First-principles data

- SnGe7Si4 (Cm): LDA formation energy 0.06 eV per atom
- CaSi2 (Fm-3m): r2SCAN formation energy 0.55 eV per atom; vs observed: CaSi2 (R-3m): formation enthalpy -113 kJ/mol (give or take 0.017, at 298 K, from vapour pressures by Knudsen effusion)
- Mg3NH3 (Pm-3m): PBEsol static dielectric constant 12.2
- Al3GaP4 (P-43m), +1.5% uniaxial strain along [001], other dimensions held: PBEsol lowest optical phonon at the zone centre (negative if imaginary) 115.1 cm⁻¹, mean electronic relative permittivity 8.935, long-wavelength refractive index (mean over directions) 2.989
- Be2YN2Cl (P-6m2), -0.8% biaxial strain in the (0001) plane: PBEsol calculated smallest direct gap 1.446 eV
- NiFe (P-6m2): MEAM (force field) volume 11.5 Å³ per atom; vs observed: NiFe (P4/mmm): volume 11.49 Å³/atom (diffraction)
- t-HfO2, at 8 GPa: PET-OMat-S (machine-learned potential) volume 10.8 Å³ per atom; vs observed: HfO2 (P21/c) at ambient pressure: volume 11.53 Å³/atom (diffraction)
- SnSi2O6 (C2), -1.2% biaxial strain in the (100) plane: revPBE+D3(BJ) electron effective mass 0.58 electron masses